{"compound": "orthorhombic Ni5IrGa2", "space_group": "Pbam, orthorhombic", "method": "r2SCAN", "maximum atomic magnetic moment μ_max [μ_B]": 0.48, "saturation magnetisation μ_0M_s [T]": 0.29, "abs((N_↑ − N_↓)/(N_↑ + N_↓)) at EF [%]": 38, "energy by which FM order is favored over the best competing order [meV per magnetic atom]": 17}
{"compound": "monoclinic CoB2O4", "space_group": "C2/c, monoclinic", "method": "r²SCAN+U", "bulk modulus [GPa]": 195}
{"compound": "monoclinic Cu2ZnSiSeS3", "space_group": "Pc, monoclinic", "method": "HSE06", "atomic volume [Å^3/atom]": 19}
{"compound": "orthorhombic Y2Cu2Ge3", "space_group": "Cmcm, orthorhombic", "method": "r²SCAN+rVV10", "atomic volume [Å^3/atom]": 18}
{"compound": "Tl2Mg(CO3)2", "space_group": "R-3m", "method": "r²SCAN+rVV10", "elastic shear modulus [GPa]": 20, "modulus of elasticity in tension [GPa]": 52}
{"compound": "Mg5Nb4O15", "space_group": "P-3c1", "method": "r2SCAN", "total magnetic moment per atom [Bohr magnetons per atom]": 0.0}
{"compound": "triclinic Pd16AuSe31", "space_group": "P1, triclinic", "method": "r2SCAN", "atomic volume [Å^3/atom]": 21}
{"compound": "(331)-oriented cubic Al8SbAs7 surface", "space_group": "F-43m, cubic", "method": "r2SCAN", "remark": "may be polar", "E_surf [J/m^2]": 1.0}
{"compound": "rhombohedral TlNdTe2", "space_group": "R-3m, rhombohedral", "method": "r²SCAN+rVV10", "atomic volume [Å^3/atom]": 36}
{"compound": "Ga2GeTe", "space_group": "P-4m2", "method": "r²SCAN+rVV10", "E_form [eV/atom]": -0.2}
{"compound": "Pb2HgO2I2", "space_group": "C2/m", "method": "DD-r²SCANH with spin-orbit coupling", "offset of the lowest direct gap above the band gap computed with DD-r²SCANH [eV]": 0.29}
{"compound": "(101)-oriented triclinic SbPO2F6 surface", "space_group": "P-1, triclinic", "method": "r²SCAN+rVV10", "VBM depth below vacuum [eV]": 10.2}
{"compound": "triclinic Ag18MnN6Se5O18", "space_group": "P1, triclinic", "method": "HSEsol", "E_form [eV/atom]": -0.1}
{"compound": "cubic La3TmCu28O48", "space_group": "Fm-3, cubic", "system": "element: Tm", "method": "r²SCAN+U, harmonic", "lowest optical phonon frequency at Γ from r2SCAN+U (negative if imaginary) [cm^-1]": 89, "r2SCAN+U maximum zone-center phonon frequency without the nonanalytic correction [cm^-1]": 621, "lowest phonon frequency at cell-doubling wave vectors (r2SCAN+U, negative if imaginary) [cm^-1]": 78, "largest imaginary phonon frequency (r2SCAN+U, reported as negative, 0 if none) [cm^-1]": 0, "maximum phonon frequency (r2SCAN+U) [cm^-1]": 621, "average phonon frequency (r2SCAN+U) [cm^-1]": 367}
{"compound": "tetragonal Hf4PdAg", "space_group": "P4/mmm, tetragonal", "method": "r²SCAN+rVV10", "density [g/cm3]": 13.09, "energy relative to the most stable decomposition products [meV atom⁻¹]": 2, "cohesive energy per atom [eV/atom]": 6.04, "total density of states (TDOS) at EF [per eV per atom]": 0.58}
{"compound": "monoclinic Zn16W7MoO32", "space_group": "C2, monoclinic", "method": "r²SCAN+U", "elastic shear modulus [GPa]": 45, "modulus of elasticity in tension [GPa]": 116}
{"compound": "RuSi15N32", "space_group": "R-3", "system": "(02-21) surface", "method": "r2SCAN", "remark": "may be polar", "E_surf [J/m^2]": 2.2}
{"compound": "monoclinic Hg2O(NO3)", "space_group": "P21/c, monoclinic", "system": "(102) surface", "method": "band alignment in G0W0 (on r²SCAN's bands)", "G0W0 ionization potential [eV]": 7.70, "depth of the G0W0 conduction band minimum below the vacuum level at the most stable surface [eV]": 4.70}
{"compound": "orthorhombic perovskite SrZrO3", "space_group": "Pnma, orthorhombic", "method": "r2SCAN", "density [g/cm3]": 5.43, "energy relative to the most stable decomposition products [meV atom⁻¹]": -38, "cohesive energy per atom [eV/atom]": 6.78, "experiment": "density 5.48 g/cm³"}
{"compound": "beta1-NiZn", "space_group": "P4/mmm", "method": "r2SCAN", "atomic volume [Å^3/atom]": 12, "experiment": "volume 12.19 Å³/atom (diffraction)"}
{"compound": "LiGeTaO5", "space_group": "C2/c", "system": "(11-2) surface", "method": "r2SCAN", "E_surf [J/m^2]": 1.1}
{"compound": "triclinic Sb8Se3S9", "space_group": "P-1, triclinic", "method": "HSE06+D3", "calculated direct band gap [eV]": 1.63, "bandgap calculated with spin–orbit coupling (SOC) [eV]": 1.53, "density [g/cm3]": 5.28, "energy relative to the most stable decomposition products [meV atom⁻¹]": 3}
{"compound": "Sc2In4O9", "space_group": "P-3c1", "method": "HSE06", "calculated direct band gap [eV]": 4.13}
{"compound": "hexagonal YCo3B2", "space_group": "P6/mmm, hexagonal", "method": "r2SCAN", "density [g/cm3]": 7.40, "energy relative to the most stable decomposition products [meV atom⁻¹]": 34, "cohesive energy per atom [eV/atom]": 5.52, "total density of states (TDOS) at EF [per eV per atom]": 0.32}
{"compound": "TlBa2SbO6", "space_group": "Fm-3m", "system": "(111) surface", "method": "r2SCAN", "remark": "may be polar", "E_surf [J/m^2]": 1.3}
{"compound": "tetragonal Cd2SnSiP4", "space_group": "I-4, tetragonal", "system": "germanium dopant on a phosphorus site", "method": "the study of a defect (r²SCAN, against HSE06's band edges)", "defect formation energy for a midgap Fermi level, minimized over the allowed atomic chemical potentials [eV]": 1.02, "defect formation energy E_f (most stable site, EF at mid-gap, growth conditions favoring the defect) [eV]": 1.02}
{"compound": "tetragonal MnSn4Se5", "space_group": "I4, tetragonal", "method": "r2SCAN", "atomic volume [Å^3/atom]": 27}
{"compound": "Ba3SbAs", "space_group": "P21/c", "method": "r²SCAN+rVV10", "total magnetic moment per atom [Bohr magnetons per atom]": 0.0}
{"compound": "rhombohedral As2SeS2", "space_group": "R-3m, rhombohedral", "method": "HSE06", "calculated direct band gap [eV]": 1.35}
{"compound": "HgPb3", "space_group": "P4/mmm", "method": "r²SCAN+rVV10", "E_form [eV/atom]": 0.0}
{"compound": "trigonal BaCu2SnS4", "space_group": "P3121, trigonal", "method": "r2SCAN", "total magnetic moment per atom [Bohr magnetons per atom]": 0.0}
{"compound": "(110)-oriented tetragonal MgCd2ZnSe4 surface", "space_group": "I-4, tetragonal", "method": "r²SCAN+rVV10", "E_surf [J/m^2]": 0.5}